First-principles data

HSE06 hybrid DFT gives a neutral Al self-interstitial in AlAuC2N4 in C2/m, No. 12 (24-atom supercell) (remark: doubtful) a net spin magnetisation per cell of 0.496 Bohr magnetons and a largest atomic spin magnetic moment of 0.055 Bohr magnetons.
DFT-LDA predicts that Y3TlP4 in Pm-3m has a density of electronic states g(E) within roughly 0.4 eV on either side of the Fermi level of 0.297 states/eV per atom.
r2SCAN meta-GGA gives the (001) surface plane of ullmannite (NiSbS) (11.7 Å thick film) an average nearest-neighbor distance of 2.382 Å, a film thickness (nucleus to nucleus) of 10.54 Å and a minimum distance between any two atoms of 2.280 Å.
DFT-LDA predicts that a (100)-oriented B27 TiSi surface (9.8 Å thick film) (remark: doubtful: it includes the strain energy of another functional's geometry) has a surface energy σ of 2.6 J m⁻².
GGA-PBEsol gives ordered W0.5Mo0.5STe in Cm, No. 8 (remark: doubtful) a conduction-band effective mass of 0.46 m_e.
PET-OMAD-S (machine-learned potential) gives the (001) surface of MnP-type WP in Pnma (6.2 Å film) a surface energy σ of 2.4 J m⁻².
DFT-LDA predicts that a (10-10)-oriented ordered ZnS0.5Se0.5 surface in P63mc, No. 186 (16.8 Å thick film) (remark: doubtful: it includes the strain energy of another functional's geometry) has a surface energy σ of 0.6 J m⁻².
GGA-PBE predicts that the (010) surface of Si3GeC2 in Cc (10.1 Å film) has an ionization potential of 4.8 eV.
GGA-PBEsol predicts that a (110)-oriented Rb3BrI2 surface in P4/mmm, No. 123 (6.0 Å thick film) has a surface energy σ of 0.1 J m⁻².
r2SCAN+rVV10 gives a sheet of Bi3SbTe6 in Pm (3 layers) a cleaving energy of 0.3 J m⁻².
HSE06@PBE predicts that a sheet of WMoSe4 in Cm (2 layers) has an ionization potential of 5.3 eV.
GGA-PBE gives a neutral N vacancy (site 3 of 4) in GeSi2N4 in Cc (28-atom cell) a mean radial displacement of the defect's first coordination shell (positive outward) of -0.067 Å and a maximum host-atom displacement of 0.343 Å.
GGA-PBEsol predicts that Cs2TiF6 in P-3m1 has a calculated energy band gap of 5.1 eV.
DFT-LDA predicts that LuOF in R-3m has an average volume per atom of 12 Å³/atom.
GGA-PBEsol predicts that the (0001) surface of hexagonal Gd2O3 in P-3m1 (5.8 Å film) has a surface energy σ of 0.9 J m⁻².
GGA-PBEsol gives a (11-20)-oriented ordered GaP0.2As0.8 surface in R3m, No. 160 (7.9 Å thick film) a surface energy σ of 0.7 J m⁻².
PW91 predicts that Fe3Si in Fm-3m, No. 225 has a net spin moment of 1.3 μB/atom. Experimentally, it has a saturation moment per atom of 1.21 μB (D0_3 (AlFe3 type), 6.5 K).
PET-OMat-S+D3(BJ) (machine-learned potential) gives wurtzite AlAs in P63mc an enthalpy of formation of -0.4 eV atom⁻¹. Experiment gives AlAs (F-43m) a formation enthalpy of -120 kJ/mol, or -0.6 eV/atom.
PBE0 gives Hg2Zn3Te3Se2 in Cm a calculated energy band gap of 0.8 eV.
TPSS gives a sheet of graphite (C) in P63/mmc (3 layers) a calculated energy band gap of 0.0 eV. As measured, C (P63/mmc) has a band gap of 0.0 eV (film, 1 layer, electrical transport in field-effect transistors).
MACE-MPA-0 (machine-learned potential) predicts that a (010)-oriented IrTiO4 surface in Cmmm, No. 65 (9.7 Å thick film) has a surface energy σ of 0.6 J m⁻².
GGA-PBE predicts that a (010)-oriented NbAlO4 surface in Cmmm, No. 65 (12.9 Å thick film) has an ionization potential of 7.2 eV.
revPBE predicts that a (11-20)-oriented WC-type NbN surface (10.3 Å thick film) has a density of electronic states g(E) within roughly 0.2 eV on either side of the Fermi level of 0.450 states/eV per atom.
r2SCAN meta-GGA gives Cl replacing O in normal spinel TiMg2O4 (with 3.12% chlorine) a calculated largest energy gap near the Fermi level of 3.489 eV and a calculated HOMO-LUMO gap of 1.286 eV.